Computed values

Q: What does PBE give for BaCd2P2 (barium cadmium phosphide) (P-3m1) (-2.4% biaxial strain in the (0001) plane, other dimensions held) (remark: doubtful)?
A: The ε(0) is 21.7.

In experiments on unstrained Si3N4 (P63/m), the volume is 10.39 Å³/atom (150 K, diffraction).
Q: What does PBE give for willemite-II silicon nitride (+3% uniaxial strain along [001])?
A: The volume per atom is 9.8 Å3/atom.

Task: estimate the LDA result for Hg2SSe (R-3m).
Answer: formation energy from the elements -0.16 eV per atom

Task: estimate the PBE result for Mg2CuZnO4 (magnesium copper zinc oxide) (P4mm) (on the lattice of Mg2CdZnO4).
Answer: magnetic moment 0.10 Bohr magnetons per atom

Q: What does PBEsol give for ZrSn3C4 (zirconium tin carbide) (P-43m) (+1.5% uniaxial strain along [001])?
A: The ε(0) is 16.3.

Task: estimate the PBE result for InLi7O4 (indium lithium oxide) (Pmmm).
Answer: calculated bandgap energy 0.00 eV

Q: What does MACE-MPA-0 (machine-learned potential) give for B6NP3Sb2 (P3m1)?
A: The volume per atom is 12.8 Å3/atom.

Q: What does r²SCAN+D3(BJ) give for Sn3GeSi2N8 (Pm)?
A: The calculated bandgap energy is 1.41 eV.

Task: estimate the PBE+D3(BJ) result for MoWP2Br2 (P-6m2).
Answer: electronic density of states near the Fermi level (within about 0.2 eV) 0.915 states/eV per atom

Q: What does HSE06@PBE give for rubidium hydrosulfide (P2_1/m)?
A: The calculated bandgap energy is 4.25 eV.

Task: estimate the LDA result for NbScP2Br2 (Pm) (remark: doubtful: it includes the strain energy of another functional's geometry).
Answer: formation energy from the elements -0.99 eV per atom

Experimentally, unstrained Si (Fd-3m) has a volume of 20.02 Å³/atom (298 K, diffraction).
Task: estimate the LDA result for 2H-silicon (+2.4% uniaxial strain along [0001]).
Answer: volume per atom 20.1 Å3/atom

Task: estimate the MACE-MPA-0 (machine-learned potential) result for lithium nitrate (R3m).
Answer: volume per atom 12.5 Å3/atom

Q: What does PBE give for Sc3InAlN5 (Cm)?
A: The harmonic average of the effective mass of holes over crystal directions is 0.609 m_e.

Task: estimate the rVV10 result for Sr2TaSnO6 (P4/mmm).
Answer: electronic density of states near the Fermi level (within about 0.2 eV) 0.138 states/eV per atom

Q: What does PBEsol give for WTiO4 (tungsten titanium oxide) (Imm2) (remark: without LO-TO splitting)?
A: The maximum zone-center phonon frequency (no LO-TO splitting) is 830 1/cm.

Q: What does EAM (force field) give for NiCuAl (P3m1) (remark: doubtful: it relaxed to a cell whose proportions differ from the given one's by over 8%; without LO-TO splitting)?
A: The maximum zone-center phonon frequency (no LO-TO splitting) is 250 1/cm.

Q: What does LDA give for Mo4ZrN5 (molybdenum zirconium nitride) (Immm)?
A: The volume per atom is 10.2 Å3/atom.

In the lab, SnS2 (berndtite, P-3m1) shows a band gap of 2.1 eV.
Task: estimate the r²SCANh result for tin disulfide (Fd-3m).
Answer: calculated bandgap energy 1.92 eV

Q: What does HSE06@PBE give for LaY2AlO6 (lanthanum yttrium aluminum oxide) (Cm)?
A: The calculated bandgap energy is 4.60 eV.

Q: What does HSE06@PBE give for LaLuTa2O8 (lanthanum lutetium tantalum oxide) (C2) (-3.6% biaxial strain in the (100) plane)?
A: The calculated minimum direct band gap is 5.872 eV.

Q: What does PBEsol give for Ga2InPAs2 (P3m1)?
A: The volume per atom is 23.6 Å3/atom.

Task: estimate the SevenNet-l3i5 (machine-learned potential) result for Ge9Sn2Si (Cm).
Answer: volume per atom 25.1 Å3/atom

Q: What does LDA give for WReS2Se2 (P3m1)?
A: The volume per atom is 17.8 Å3/atom.